Computed values

According to LDA, a substitutional Au impurity at the Pt site in RuPtAl₂ [Fm-3m, no. 225] (1 in 8) has a density of states within about 0.4 eV of the Fermi level of 0.386 states/eV per atom.
At the SevenNet-l3i5 (machine-learned potential) level, a neutral Si-on-Zn antisite in chalcopyrite ZnSiP₂ (32-atom cell, from the pure elements) shows a formation energy of 1.31 eV.
At the AM05 level, Nb₄CNS₂ [P-3m1, no. 164] shows a density of states within about 0.2 eV of the Fermi level of 0.537 states/eV per atom.
Measurements on AlP (F-43m) find a band gap of 2.45 eV (300 K). According to HSE06, zinc-blende AlP has a calculated band gap of 2.32 eV.
According to HSE06+D3(BJ), the (11-20) facet of ordered Mg₀.₅Zn₀.₅O [P3m1, no. 156] (9.9 Å film) has an electron affinity of 3.23 eV.
According to PBE, the (001) facet of AgP₂ [P2₁/c, no. 14] (3.6 Å film) (remark: doubtful: it includes the strain energy of another functional's geometry) has a surface energy of 0.66 J/m².
At the PBEsol level, the (001) facet of HfCuGe [I4/mmm, no. 139] (20.0 Å film) shows a mean distance to the nearest neighbour of 2.594 Å, a distance between the film's outermost nuclei of 17.51 Å and a shortest distance between two atoms of 2.522 Å.
According to r2SCAN, a neutral Nb-on-Pb antisite in A15 Nb3Pb [Pm-3n] (32-atom cell) has a density of states within about 0.4 eV of the Fermi level of 0.923 states/eV per atom.
Experimentally, Si0.5Ge0.5 (alloy, amorphous) has an optical gap of 1.43 eV (film, hydrogenated a-Si,Ge:H, about 50 at.% Ge, magnetron sputtered, Tauc plot). According to optB88-vdW, ordered Si₀.₅Ge₀.₅ [R-3m, no. 166] has a calculated widest gap near the Fermi level of 0.461 eV and a calculated gap between filled and empty levels of 0.461 eV.
At the PBE level, a neutral C interstitial in NbC [I4/mmm, no. 139] (under +1.6% of biaxial strain in the (001) plane, 32-atom cell) shows a density of states within about 0.4 eV of the Fermi level of 0.361 states/eV per atom.
According to PBE, a two-dimensional (2D) nanosheet of 1T-TiSe₂ [P-3m1, no. 164] (1 layer) has a work function of 5.36 eV.
According to PBEsol, Sb substituting for Cd in a sheet of CdCl2 (14.3% Sb) has an electron affinity of 3.86 eV.
In the lab, undoped In2O3 (corundum type, R-3c) shows a band gap of 3.0 eV (approximate). According to PBE0, a substitutional Ga impurity at the In site in rh-In₂O₃ (1 in 12) has a calculated widest gap near the Fermi level of 3.511 eV and a calculated gap between filled and empty levels of 3.511 eV.
According to LDA, CsAl3 [F222] has a calculated gap between filled and empty levels of 0.000 eV.
In experiments on BP (F-43m), the smallest direct gap is 4.25 eV (film, photo- and electroreflectance). According to HSE06@PBE, the (110) facet of zinc-blende BP (16.1 Å film) has a calculated smallest direct gap of 2.362 eV.
According to PBE, a substitutional Zr impurity at the Hf site (site 1 of 2) in Hf₂GeSiO₈ [I-4, no. 82] (1 in 4) has a lattice constant a of 4.841 Å, a lattice constant c of 10.61 Å and a mean distance from the doped site to its 8 nearest neighbours of 2.223 Å.
At the r²SCAN+rVV10 level, a sheet of SnBiSbTe4 [R3m] (2 layers) (remark: doubtful) shows an ionization potential of 4.96 eV.
According to r2SCAN, CsFe2As2 [I4/mmm] has a net magnetic moment of 0.51 μB per atom.
At the HSE06@PBE level, the (0001) facet of phenacite-type Ge₃N₄ (6.2 Å film) shows a calculated smallest direct gap of 2.111 eV.
According to PBE, a neutral Zr-on-Hf antisite in HfZrGeSiO₈ [I-4, no. 82] (48-atom cell) has a calculated widest gap near the Fermi level of 4.271 eV and a calculated gap between filled and empty levels of 4.271 eV.
At the PBEsol level, a substitutional Sr impurity at the Tb site in TbLaCo₄ [F-43m, no. 216] (1 in 4) shows a density of states within about 0.4 eV of the Fermi level of 1.972 states/eV per atom, a spin polarisation near the Fermi level of -60.52 %, a net spin moment of the cell of 27.26 μB and a largest spin moment on one atom of 5.853 μB.
At the PBE level, a substitutional C impurity at the N site in a sheet of BN (25% C) shows a net spin moment of the cell of 1 μB and a largest spin moment on one atom of 0.283 μB.
According to PBEsol, a (100) film of SnBi (about 9 Å thick) has a calculated band gap of 0.00 eV.
At the PBEsol+D3 level, the (0001) facet of beta-Si₃N₄ (7.3 Å film) shows an ionization potential of 5.73 eV.
At the PBEsol level, GaAlNP [Pmc2₁, no. 26] (remark: doubtful) shows a static dielectric constant of 12.6.
At the r2SCAN level, Hf₂MoWO₁₀ [Cm, no. 8] shows an energy of mixing from HfMoO5 and HfWO5 in the Pm structure of 1.244 meV/atom.
According to PBEsol, a thin (100)-oriented layer of SrAl₄ (about 9 Å thick) (remark: doubtful) has a density of states within about 0.2 eV of the Fermi level of 0.411 states/eV per atom.
At the rVV10+U level, a substitutional Zn impurity at the Sc site in a sheet of BiScSTe₂ (25% Zn) (remark: doubtful: the moment doesn't fit the electron count, so bands are partly filled on this k-mesh) shows a calculated widest gap near the Fermi level of 0.755 eV and a calculated gap between filled and empty levels of 0.000 eV.
According to PBEsol, the (100) facet of CuGaO₂ [Pna2₁, no. 33] (8.0 Å film) has a surface energy of 0.76 J/m².
According to PBEsol, Na₄MgCdCl₈ [P2/m, no. 10] has a static dielectric constant of 7.7.
At the r2SCAN level, ordered Hf₀.₅Zr₀.₅Al₃ [Cmcm, no. 63] shows a density of 5.269 g/cm³, a mean distance to the nearest neighbour of 2.819 Å, a lattice constant a of 5.642 Å, a lattice constant b of 17.10 Å, a lattice constant c of 5.641 Å and a mean distance from Zr to its 12 nearest neighbours of 2.891 Å.
In experiments on GeO2 (P3221), the band gap is 6.6 eV (hexagonal, quartz type). At the rSCAN level, quartz-type GeO₂ shows a calculated smallest direct gap of 3.878 eV.